| formula | symmetry | case | method | remark | result | experiment |
|---|---|---|---|---|---|---|
| MgFeSe2 | Cm | - | PBE | - | magnetic moment 1.00 Bohr magnetons per atom | - |
| ordered WSe0.25Te1.75 | Pm | - | rev-vdW-DF2 | - | lattice parameter a 6.070 Å; lattice parameter b 3.506 Å; c-axis length 14.04 Å; ρ 9.492 g/cm3; mean nearest-neighbour distance 2.690 Å; lattice parameter β (conventional cell) 90.04 degrees | - |
| ordered MoTe1.75S0.25 | Cm | +3% biaxial strain in the (001) plane, other dimensions held | HSE06@PBE | - | computed Eg (direct) 1.185 eV | - |
| Cd5ZnS6 | R3 | - | PBE | - | computed electronic band gap 1.29 eV | - |
| C49 HfSi2 | Cmcm | - | PBE | - | atomic volume 16.4 Å³ per atom | volume 16.23 Å³/atom (diffraction) |
| Co6ZrSnGe5 | P-6m2 | - | PBEsol | - | N(E) within ~0.4 eV of EF 0.767 states/eV per atom | - |
| TiNbO4 | Cmmm | - | r²SCAN | - | atomic volume 11.1 Å³ per atom | - |
| ordered Ge0.25Si0.75 | P3m1 | at 2 GPa | SevenNet-l3i5 (machine-learned potential) | - | atomic volume 20.7 Å³ per atom | - |
| CuPS2 | Pnma | - | PBE+D3(BJ) | - | computed Eg (direct) 0.333 eV | - |
| L12 ScIr3 | Pm-3m | - | WC | - | N(E) within ~0.2 eV of EF 1.012 states/eV per atom; mean Fermi speed 4.063 10⁵ m/s | - |
| Ti3Ni4 | R-3 | +1.12% shear strain between [11-20] and [1-100] | r²SCAN | - | N(E) within ~0.4 eV of EF 0.786 states/eV per atom; strain energy Es 0.215 meV/atom; shearing stress 0.471 GPa | - |
| SrCu2O2 | I41/amd | -0.8% biaxial strain in the (001) plane | PBE | - | strain along the (001) plane normal 0.579 % | - |
| Na4MgAu | I422 | - | PBEsol | - | lattice parameter a 7.827 Å; c-axis length 5.396 Å; ρ 3.147 g/cm3; mean nearest-neighbour distance 3.052 Å; minimum distance from Mg to its nearest neighbors 2.698 Å; longest Mg bond length in the first coordination shell 2.698 Å | - |
| W2Se3Te | - | sheet, -2% biaxial strain in its plane | HSE06 | doubtful | ionization potential (IP) 5.51 eV | - |
| TaIrAl2 | I-4m2 | -1.2% uniaxial strain along [110] | PBEsol | - | atomic volume 15.0 Å³ per atom | - |
| BeO | F-43m | -1.6% biaxial strain in the (111) plane | PBE | - | strain energy Es 6.552 meV/atom; ⟨σ∥⟩ (tension positive) -9.212 GPa | - |